ScGa₂Al₃N₆ [Cm]; MACE-MPA-0 (machine-learned potential); incompressibility: 163 GPa
MoO₂ [Fm3̄m]; LAK; calculated band gap: 1.66 eV
InAgO [P4/mmm]; PBE; E_form: -0.24 eV per atom
MoCSi [I4mm], +1% (001) biaxial strain; r2SCAN; mean atomic volume: 12.8 Å³ per atom
cubic BP; GFN1-xTB (tight binding); Hill shear modulus: 135.0 GPa; Young's modulus (Voigt–Reuss–Hill average): 317.3 GPa; elastic constant C11: 304.5 GPa; elastic constant C12: 92.03 GPa; elastic constant C44: 158.4 GPa; Poisson's ratio ν_H in the Hill approximation: 0.175 [experiment: shear modulus 136 GPa, Young's modulus 362 GPa (polycrystal, nanoindentation), C11 315 GPa (cubic, single crystal, 298 K), C12 100 GPa (zincblende, 298 K, Brillouin scattering), C44 160 GPa (zincblende, 298 K, Brillouin scattering), Poisson's ratio 0.19]
NaMo₂O₄ [Fd3̄m]; PBE (remark: not the ground state); near-Fermi-level density of states (DOS, window half-width ≈ 0.4 eV): 0.611 states/eV per atom; spin polarization near the Fermi level: 56.58 %; largest local magnetic moment (spin contribution): 1.170 Bohr magnetons
Ge₃C [P2/m], biaxially strained by +2.4% in the (001) plane, cell otherwise fixed; r2SCAN; calculated band gap: 0.00 eV
Ta₂NbWRu₄ [P4mm]; PET-MAD-S 1.6 (machine-learned potential); E_form: -0.19 eV per atom
CuMg [Pm3̄m], +1.5% shear deformation between [001] and [110]; PET-OMat-S (machine-learned potential) (remark: without LO-TO splitting); highest optical phonon frequency at Γ: 243 1/cm
MgGeO3 [R32], +0.8% biaxial strain in the (11-20) plane; r2SCAN; unit cell dimension a: 5.014 angstrom; c: 13.46 angstrom; theoretical density: 4.962 g cm⁻³; mean nearest-neighbour distance: 1.929 angstrom; min. Mg–1NN distance: 1.975 angstrom; longest Mg–X distance (X = first-shell neighbor): 2.196 angstrom [experiment: unstrained MgGeO3 (ilmenite, R-3): density 4.97 g/cm³]
monoclinic InGaO3 [C2/m], -3% biaxial strain in the (001) plane; PBEsol (remark: doubtful); hole effective mass (harmonic mean over directions): 2.198 m₀
tetragonal InTe [I4/mcm], external pressure of 8 GPa; HSE06; calculated band gap: 0.00 eV [experiment: InTe (I4/mcm) at ambient pressure: band gap 0.22 eV (polycrystal, optical absorption)]
InWO₃ [Pm3̄m], +1.5% axial strain along [001] at fixed cross-section; PBE (remark: doubtful); near-Fermi-level density of states (DOS, window half-width ≈ 0.2 eV): 0.241 states/eV per atom
TaNbCo₄ [P6̄m2], +1.6% (0001) biaxial strain; PBE; near-Fermi-level density of states (DOS, window half-width ≈ 0.4 eV): 1.478 states/eV per atom; spin polarization near the Fermi level: -10.77 %; largest local magnetic moment (spin contribution): 1.049 Bohr magnetons; strain energy: 6.620 meV per atom; average in-plane normal stress (+ tensile, − compressive): 5.910 GPa
TlGeI3 [Pm-3m]; r2SCAN; mean atomic volume: 39.5 Å³ per atom
ZnGeN₂ [R3̄m], +1.5% (101̄0) biaxial strain; LDA (remark: doubtful); hole effective mass (harmonic mean over directions): 0.616 m₀
VS [Cmcm], at the lattice parameters of VSe; r2SCAN; calculated band gap: 1.38 eV
ThCr2Si2-type LaCo₂P₂, antiferromagnetic order between adjacent (100) planes; PBE; near-Fermi-level density of states (DOS, window half-width ≈ 0.4 eV): 0.842 states/eV per atom; largest local magnetic moment (spin contribution): 0.000 Bohr magnetons; energy relative to the ferromagnetically initialized state: 29.98 meV per Co atom [experiment: LaCo2P2 (tetragonal, I4/mmm): ordered moment 0.4 μB (for Co)]
ScGaB₂N₄ [P4̄2m]; SCAN; calculated direct gap E_g,dir: 2.972 eV
Mg6AuCu [P4/mmm]; LAK (remark: doubtful: it includes the strain energy of another functional's geometry); E_form: -0.14 eV per atom
Ti₃Sn [Pm3̄m]; PET-MAD-S 1.6 (machine-learned potential); Hill shear modulus: 40.04 GPa; Young's modulus (Voigt–Reuss–Hill average): 106.4 GPa; elastic constant C11: 129.6 GPa; elastic constant C12: 90.95 GPa; elastic constant C44: 64.93 GPa; Poisson's ratio ν_H in the Hill approximation: 0.329
PbCd₂Te₃ [Imm2]; PBE; E_form: -0.32 eV per atom
Sr2CaFeO4 [Pmmm]; PBEsol; mean atomic volume: 14.8 Å³ per atom
Ti2Si3C5 [P3m1], -1% uniaxial strain along [0001]; PBEsol; lowest optical-branch frequency at the BZ center (negative for an imaginary mode): 91.53 1/cm
FePd [R3̄m]; revPBE; magnetic moment per atom: 1.60 Bohr magnetons per atom [experiment: FePd (alloy, Fm-3m): saturation moment per atom 1.685 μB (magnetic induction)]
HfSnS₄ [P2/m], +3% (100) biaxial strain; HSE06; calculated direct gap E_g,dir: 0.807 eV
MgZnW₂O₈ [P2], -2.4% [001] uniaxial strain; PBEsol; unit cell dimension a: 4.722 angstrom; unit-cell edge length b: 5.742 angstrom; c: 4.812 angstrom; theoretical density: 7.451 g cm⁻³; mean nearest-neighbour distance: 1.875 angstrom; min. Zn–1NN distance: 2.018 angstrom
Ge2SiC [Pmm2]; vdW-DF-cx; near-Fermi-level density of states (DOS, window half-width ≈ 0.2 eV): 0.148 states/eV per atom
HfZr₂NbS₈ [Pmm2]; SevenNet-l3i5 (machine-learned potential); lowest optical-branch frequency at the BZ center (negative for an imaginary mode): -44.01 1/cm
SbVSe₄ [P6̄m2]; PBE+D3(BJ); theoretical density: 6.083 g cm⁻³; mean nearest-neighbour distance: 2.654 angstrom; unit cell dimension a: 3.462 angstrom; c: 12.85 angstrom; average Sb-site bond length (6 nearest neighbors): 2.778 angstrom
Ta₅NbC₃N₃ [Imm2]; PET-OMat-S (machine-learned potential); Hill shear modulus: 160.4 GPa; Young's modulus (Voigt–Reuss–Hill average): 405.4 GPa; Poisson's ratio ν_H in the Hill approximation: 0.264; longitudinal sound velocity v_l (polycrystalline): 6.318 km/s; isotropic aggregate V_S: 3.577 km/s; Debye temperature derived from elastic moduli: 519.1 K
VSe [P6₃/mmc]; LDA (remark: not the ground state); mean atomic volume: 16.0 Å³ per atom [experiment: volume 16.59 Å³/atom (diffraction)]